Calculated properties

When 1T-niobium disulfide is calculated with r2SCAN+rVV10 (remark: has imaginary modes; without LO-TO splitting), the ω_max(Γ) is 400 cm^-1. As measured, NbS2 (3-layer polytype, R3m) has a highest zone-centre phonon of 450 cm⁻¹ (Raman spectroscopy).
When p-type carriers in AlCu2GaS4 [I-42m, #121] is calculated with r2SCAN + spin-orbit coupling, the thermoelectric power (TEP) at 900 K with doping of 1e+18 per cubic centimetre is 754 μV K⁻¹, the thermoelectric power (TEP) at 900 K with doping of 1e+19 per cubic centimetre is 561 μV K⁻¹, the thermoelectric power (TEP) at 900 K with doping of 1e+20 per cubic centimetre is 365 μV K⁻¹ and the thermoelectric power (TEP) at 900 K with doping of 1e+21 per cubic centimetre is 190 μV K⁻¹.
When LiN4ReSr2 [P21/m, #11] is calculated with r2SCAN meta-GGA, the rms vibrational amplitude of Li in the a direction at 298 K is 0.108 angstrom, the RMS atomic displacement (Li, b axis, 298 K) is 0.095 angstrom, the u_rms,∥c(Li, 298 K) is 0.145 angstrom, the rms vibrational amplitude of Sr in the a direction at 298 K is 0.080 angstrom, the RMS atomic displacement (Sr, b axis, 298 K) is 0.104 angstrom and the u_rms,∥c(Sr, 298 K) is 0.076 angstrom.
We ran r2SCAN meta-GGA on AgHfS4Sc [Imma, #74] and found that its rms atomic displacement of silver per Cartesian direction at 298 K is 0.122 angstrom, its rms atomic displacement of scandium per Cartesian direction at 298 K is 0.100 angstrom, its rms atomic displacement of hafnium per Cartesian direction at 298 K is 0.096 angstrom and its rms atomic displacement of sulfur per Cartesian direction at 298 K is 0.094 angstrom.